Simulation summary

With DFT (r2SCAN), we obtain for orthorhombic La₂Sn₅ [Cmmm, No. 65] (a < c < b) a lattice constant a of 4.641 Å, a lattice constant b of 36.495 Å and a lattice constant c of 4.717 Å. As measured, it has a = 4.621, b = 35.8, c = 4.688 Å (293 K, diffraction, on the paper's own axes).
With HSE06-D3(BJ)//r2SCAN+rVV10, we obtain for the etch step HCl(g) → Cl (on 1 Ti) + H (on 1 O) (HCl splitting its H-Cl bond, starting over Ti and O) on fluorinated anatase TiO2(001), with 4.7 terminal F per nm² (A = 1.28 nm² per surface cell) (remark: not checked against measurements; other bonds change too) an energy of the same dissociation (from the separated reactants to its lowest product found, which may be bonded otherwise than in the equation) of -0.67 eV.
Calculations on α-quartz silicon dioxide with rev-vdW-DF2 yield an energy of a C2/c structure above this one of 0.002 eV/atom and an energy of a P3121 structure above this one of 0.000 eV/atom.
Calculations on the 180° domain wall parallel to (101̄0) in Al₀.₉₅₄Sc₀.₀₄₆N (wurtzite, P6_3mc) (IDB* boundary (zigzag), random-alloy model with 216 sites, one configuration only) with HSE06 on r2SCAN+rVV10 geometries (remark: not checked against measurements) yield a wall energy of 225 mJ/m² and a mean barrier for the wall to move one step, held flat of 518 mJ/m².
With r2SCAN+rVV10, we obtain for Ir6 cluster on Cu(111) (most stable isomer not lying flat on the surface) a shortest Ir-Ir distance within the cluster of 2.35 Å, a shortest distance to a surface Cu atom of 2.43 Å, a net Bader charge on the cluster of -0.94 e, a net Hirshfeld spin moment on the cluster of 1.7 μB and an adhesion energy against the free cluster frozen in this shape (positive if bound) of 12.69 eV.
With transition-state theory on PBEsol with r2SCAN+rVV10's prefactor, we obtain for an individual C atom on the (111) surface of Ag (remark: the same calculation in r2SCAN+rVV10 missed its lab check on barriers) a rate per path of hopping in the easiest direction (25 °C) of 5.2e+09 s⁻¹, a rate per path of hopping in the easiest direction (100 °C) of 2.3e+10 s⁻¹, a rate per path of hopping in the easiest direction (250 °C) of 1.3e+11 s⁻¹ and a rate per path of hopping in the easiest direction (400 °C) of 3.4e+11 s⁻¹.
Calculations on the isolated neutral B–Kr diatomic system (lowest electronic state found, head-on collision, vs. center-of-mass energy) with scalar-relativistic PBE0 (remark: not checked against measurements) yield a distance of closest approach (at 1 eV) of 2.008 Å, a distance of closest approach (at 3 eV) of 1.677 Å, a distance of closest approach (at 10 eV) of 1.354 Å, a distance of closest approach (at 30 eV) of 1.092 Å, a distance of closest approach (at 100 eV) of 0.810 Å and a distance of closest approach (at 300 eV) of 0.564 Å.
Calculations on a Si atom (bonded to 3 O at 1.61 to 1.63 Å and 1 Se at 2.22 Å; bonded to the added Se; 1.7 Å into the amorphous SiO2 from the interface) at an N dangling bond (backed by two Si) with Se in place of the N (charge 0; 2.1 Å into the amorphous SiO2 from the interface) in a stack of nitrided SiO₂/Si(001) with hybrid DFT (HSE06) (remark: one small model of the interface) yield an intrinsic-atomic-orbital (IAO) charge of Si (ground state) of 1.54 e.
With r2SCAN + one-dimensional multiphonon theory with HSE06 coupling, we obtain for Cu on Hf's site in monoclinic HfO2 [P21/c] (net spin 1 μB at charge -2 and 0 μB at charge -3) (remark: other routes probably dominate; such values missed their lab check badly, and real capture can be far faster) a direct multiphonon capture cross-section at 300 K (electron capture at charge -2) of 8.5e-22 cm².
With PBE0-D3(BJ)/SMD//B3LYP-D4, we obtain for the aqueous-phase hydrolysis of the Ga-P linkage by water in the Ga(OH)₂(H₂O)-PH₂ cluster representing GaP (1 further explicit water, in pure water, hydrolysis) (remark: this method missed its lab check; includes the metal's uptake of water; the metal may hold too few waters) a Gibbs energy of the reactant complex relative to the separated reactants (25 °C) of -5.3 kJ/mol, a Gibbs energy of the first transition state relative to the separated reactants (3 H transfers, 25 °C) of 54.8 kJ/mol, a Gibbs energy of the intermediate relative to the separated reactants (with the bond whole and no new group other than water on the metal, 25 °C) of 15.5 kJ/mol, a Gibbs energy of the second transition state relative to the separated reactants (Ga-O forms and Ga-P breaks, 25 °C) of 55.9 kJ/mol and a Gibbs energy of the product complex relative to the separated reactants (25 °C) of 6.9 kJ/mol.
Calculations on the CH₃ adlayer on the Si-terminated C49-TiSi₂(021) surface (a < c < b) (lateral cell area: 1.36 nm²) with RPBE//rev-vdW-DF2 (remark: not checked against measurements) yield a mean adsorption energy per adsorbate (negative if bound) (0.7 per nm²) of -2.16 eV, a mean adsorption energy per adsorbate (negative if bound) (3.7 per nm²) of -2.02 eV, a mean adsorption energy per adsorbate (negative if bound) (5.2 per nm²) of -1.97 eV, a mean adsorption energy per adsorbate (negative if bound) (7.4 per nm²) of -1.89 eV and a mean adsorption energy per adsorbate (negative if bound) (8.8 per nm²) of -1.69 eV.
With HSE06-D3(BJ)//r2SCAN+rVV10 with a ωB97M-V cluster correction, we obtain for the reaction B(CH3)3(g) → B(CH3)2* + CH3* (dissociative adsorption) at the two atoms of one dimer (bare Ge and bare Ge) on Ge(001)-(2×1):H surface, apart from the reacting sites (lateral cell area of 2.56 nm²) (remark: not checked against measurements) an adsorption energy before reaction (negative if bound) of -0.50 eV and a reaction energy (from the separated reactants to the product) of -1.47 eV.
With DFT (r2SCAN), we obtain for an O atom (bonded to 2 In and 1 Ga; 2.57 Å from the defect) at an O vacancy holding two H (charge 0; as two H on metals; the missing O was bonded to 3 In and 1 Ga; nearest metals Ga at 1.9 Å, In at 2.2 Å, In at 2.3 Å, In at 2.5 Å and In at 3.4 Å) in amorphous InGaO_x (In/Ga = 2/1) (remark: such values missed their lab check; a learned potential made the glass) a quadrupole coupling C_Q of ¹⁷O of 5.56 MHz and a field-gradient asymmetry η of 0.39.
With DFT-PBEsol, we obtain for tetragonal (P42/nmc) ZrO2 with Dy on 12.5% of the cation sites and compensating vacancies on 3.12% of the O sites (stress-free, one quasi-random Zr28Dy4O62 cell) (remark: the same calculation in r2SCAN+rVV10 missed its lab check; a more distorted form of the stress-free polar phase is lower) an energy relative to the polar Pca21 phase of -48.8 meV per formula unit.
With r2SCAN+rVV10, we obtain for oxygen adatom on free-standing single-layer 1T-ZrSe₂ (remark: the same atoms are lower as another defect; a lower state was found; not checked against measurements) a binding energy of the free neutral atom to the sheet (positive if bound) of 1.78 eV.
With r2SCAN-D4//ωB97X-D3(BJ), we obtain for the gas-phase electron-impact dissociative ionization WF₅(NH₂) + e⁻ → NH₂⁺ + WF₅ + 2e⁻ (remark: not checked against measurements) a thermochemical threshold energy at 0 K of 14.62 eV.
With r2SCAN + SOC, we obtain for hexagonal Li₃Zn₂Sn₄ [P6₃/mmc, No. 194] (after r2SCAN structural relaxation) a product ρλ of resistivity and mean free path (constant mean free path, along a) of 27.8 ×10⁻¹⁶ Ω m², a product ρλ of resistivity and mean free path (constant mean free path, along c) of 63.8 ×10⁻¹⁶ Ω m² and a product ρλ of resistivity and mean free path (constant mean free path, from the conductivity's mean over directions) of 34.2 ×10⁻¹⁶ Ω m².
Calculations on SiH3(NMe2) adsorbed on bare Si(100), with buckled dimers (p(2×2)) (coverage 0.85 per nm², intact) with r2SCAN+rVV10 (remark: at best metastable, as a reacted form is lower in r2SCAN+rVV10) yield a net Bader charge on the adsorbate of -0.16 e and a vacuum level shift on adsorption of -1.01 eV.
Calculations on an O atom (bonded to 3 Ga at 1.86 to 1.92 Å) in a-InGaZnO (In:Ga:Zn = 2:3:1) (quenched structure 1, no defects) with r2SCAN with semicore states (remark: such values missed their lab check; a learned potential made the glass) yield a quadrupole coupling C_Q of ¹⁷O of 6.65 MHz.
With RPBE on rescaled r2SCAN geometries, we obtain for an isolated 1.35 nm thick (110) slab of cubic wolfram [Im3̄m, No. 229] (number of atomic layers: 6, T: 300 K, transport axis: [11̄1̄]) (remark: not checked against measurements) a ballistic conductance per width (Fermi level shifted by -0.2 eV) of 19.0 G₀/nm, a ballistic conductance per width (Fermi level shifted by -0.1 eV) of 18.7 G₀/nm, a ballistic conductance per width (Fermi level shifted by +0.1 eV) of 20.2 G₀/nm and a ballistic conductance per width (Fermi level shifted by +0.2 eV) of 22.0 G₀/nm.
Calculations on a (001) superlattice of rutile TiO2 and SnO2 (1 and 3 cation planes in turn, stress-free, space group Cmmm, the ideal rutile cell's axes a ≤ b, single domain at 0 K and fixed strain) with r2SCAN+rVV10 with PBEsol's Born charges and ε∞ (remark: this method missed its lab check; undoped rutile TiO2 comes out much too soft) yield a permittivity between fields of ±1 MV/cm (normal to the layers) of 18.7, a polarization induced by 1 MV/cm (normal to the layers) of 1.57 μC/cm² and an energy density stored at 1 MV/cm (normal to the layers) of 0.79 J/cm³.
Calculations on an O atom (bonded to 1 In and 3 Zn; 2.66 Å from the defect) at an O vacancy (charge 0; the missing O was bonded to 1 In and 3 Zn; nearest metals Zn at 1.5 Å, Zn at 1.7 Å, Zn at 1.8 Å, In at 2.3 Å and Zn at 3.3 Å) in a-InGaZnO (In:Ga:Zn = 1:1:4) with DFT (r2SCAN) (remark: such values missed their lab check; a learned potential made the glass) yield a quadrupole coupling C_Q of ¹⁷O of -1.58 MHz and a field-gradient asymmetry η of 0.82.
Calculations on a silicon self-interstitial (Siᵢ) in tetragonal dizirconium silicide [I4/mcm, No. 140] with RPBE (remark: the same calculation in r2SCAN missed its lab check on diffusion in compounds) yield a migration barrier (along c) of 0.40 eV and an activation energy of diffusion, formation plus migration (along c, stoichiometric crystal at 300 °C) of 4.13 eV.
Calculations on an isolated 1.18 nm thick (001) slab of tetragonal niobium monoarsenide [I4₁md, No. 109] (asymmetric slab of 8 atomic layers, ordered O adlayer (8.3 atoms/nm²) on the Nb-terminated top surface) with RPBE on rescaled r2SCAN geometries yield a density of states at the Fermi level (per atom of the conductor) of 0.314 states/(eV atom).